DFT results

At the r2SCAN level, Ag1 O2 Pd1 (space group Pmmm) (under biaxial strain of -2% in the (001) plane) (remark: without LO-TO splitting) shows a maximum zone-center phonon frequency (no LO-TO splitting) of 543 cm-1.
According to HISS, Mo3 S4 Se1 Te1 (space group Cm) (at 4 GPa) has a calculated minimum direct energy gap of 1.934 eV.
At the WC level, C1 Ta1 Ti1 (space group P21/m) shows a calculated Eg of 0.00 eV.
According to HSE06, Ag2 Bi1 Sb1 Se4 (space group P2/m) has a calculated minimum direct energy gap of 1.167 eV.
According to PBEsol, Cd1 F6 Na1 Rb1 (space group P312) has a volume per atom of 19.0 Å3/atom.
According to r2SCAN, Ag1 Ga1 Sr1 Zn1 (space group R3m) (remark: without LO-TO splitting) has a maximum zone-center phonon frequency (no LO-TO splitting) of 186 cm-1.
According to HSE06, Pb1 V5 (space group Cmmm) (remark: without LO-TO splitting) has a maximum zone-center phonon frequency (no LO-TO splitting) of 327 cm-1.
According to SOGGA, 3R-silver indium oxide (+2% strain applied along the [11-20] axis) (remark: without LO-TO splitting) has a maximum zone-center phonon frequency (no LO-TO splitting) of 601 cm-1. In the lab, unstrained AgInO2 (3-layer polytype, R-3m) shows a highest zone-centre phonon of 614 cm⁻¹ (powder, Raman).
According to r²SCAN0, ordered In0.5Ga0.25Al0.25Sb0.25P0.75 (space group Pm) has a calculated Eg of 2.02 eV.
According to HSE06, Al2 Co1 (space group P4/mmm) has a ΔEf of -0.29 eV atom⁻¹.
According to PET-OMAD-S (machine-learned potential), HfZrCO (space group P4/mmm) has a B0 of 216 GPa.
At the PBEsol level, Pt2CuAl3 (space group P-3m1) shows a ρ0λ within the basal plane of 11.11 10⁻¹⁶ Ω m², a ρλ along the c-axis of 22.43 10⁻¹⁶ Ω m², a Poisson's ratio (Hill) of 0.378, a longitudinal sound velocity vl (polycrystalline) of 4.709 km s⁻¹, a polycrystalline transverse sound velocity of 2.088 km s⁻¹ and a Debye temperature from elastic wave velocities of 291.9 K.
According to r2SCAN, zinc-blende GaAs (space group F-43m) (+2.25% shear strain between [001] and [110]) has an energy difference ΔE with respect to the unstrained lattice of 2.169 meV per atom and a shearing stress of 1.358 GPa.
According to r²SCAN+SOC, ordered Cd0.5Hg0.5O (space group P4/mmm) (remark: doubtful: it includes the strain energy of another functional's geometry) has an energy relative to the composition-weighted average of CdO and HgO in their Fm-3m forms of 8.320 meV per atom.
At the PET-OMAD-S+D3(BJ) (machine-learned potential) level, Hg3 Pb3 S4 Se2 (space group P3m1) shows a volume per atom of 29.8 Å3/atom.
According to HSEsol, Al1 As3 In5 P3 (space group P3m1) has a calculated minimum direct energy gap of 0.936 eV.
At the r²SCAN+SOC level, Nb1 Ta1 W1 (space group Amm2) shows a N(E) within ~0.2 eV of EF of 0.950 states/eV per atom.
According to r2SCAN, Ca1 Sn1 Sr2 Te4 (space group P2/m) (remark: doubtful) has a CBM effective mass of 0.39 mₑ.
According to PBEsol, Al1 Au4 Zn1 Zr2 (space group P-3m1) has a N(E) within ~0.2 eV of EF of 0.487 states/eV per atom, a GH of 55.72 GPa, a Young's modulus (Voigt–Reuss–Hill average) of 148.9 GPa, a second-order elastic constant C11 of 222.2 GPa, a second-order elastic constant C12 of 126.7 GPa and a second-order elastic constant C13 of 96.55 GPa.
According to r2SCAN, Ag2CdGeS2Se2 (space group Fmm2) (on the lattice of Ag2CdSnS2Se2) has an avg. NN distance rNN of 2.433 Å and an average nearest-neighbor distance at the 4-coordinate Ge site of 2.340 Å.
According to r2SCAN, NiSnF6 (space group R-3) has a ΔEf of -2.55 eV atom⁻¹.
According to RPA@r²SCAN, Al1 Bi3 O1 (space group Pm-3m) has a ΔEf of 0.02 eV atom⁻¹.
At the HISS level, Ag1 F6 Ti1 (space group P-1) (under biaxial strain of +1% in the (001) plane) shows a total magnetic moment per atom of 0.12 Bohr magnetons per atom.
According to r2SCAN, zinc sulphide (ZnS) (space group P63mc) (at 5 GPa) has a volume per atom of 18.5 Å3/atom. As measured, ZnS (4-layer polytype, P63mc) at ambient pressure has a volume of 19.81 Å³/atom (diffraction).
According to HSE06, MgAl (space group Pm-3m) has a calculated Eg of 0.00 eV. In experiments on MgAl (phase not stated), the band gap is 0 eV (metallic, no gap).
According to r²SCAN-L, B1 Cu1 S2 (space group I-42d) (under biaxial strain of +2.25% in the (100) plane) has an energy difference ΔE with respect to the unstrained lattice of 7.297 meV per atom and an average in-plane stress (tensile positive) of 3.828 GPa.
At the r²SCAN+rVV10 level, Zn2HfTiO6 (space group R3) (remark: doubtful) shows a CBM effective mass of 3.32 mₑ.
According to r2SCAN, Au1 Ta2 (space group Fmmm) has a N(E) within ~0.2 eV of EF of 0.572 states/eV per atom and an average vF of 5.504 10⁵ m/s.
According to vdW-DF3-opt1, Mo1 O3 W1 (space group R3c) has a volume per atom of 10.5 Å3/atom.
At the LDA level, alpha-PbO2-type germania shows a calculated minimum direct energy gap of 1.828 eV. As measured, GeO2 (rutile, P42/mnm) has a band gap of 4.68 eV.
According to r2SCAN, N8 Sn5 Zr1 (space group R-3m) (remark: without LO-TO splitting) has a maximum zone-center phonon frequency (no LO-TO splitting) of 749 cm-1.
According to PET-MAD-S 1.6 (machine-learned potential), As6 Ga1 In5 (space group P31m) has a volume per atom of 27.4 Å3/atom.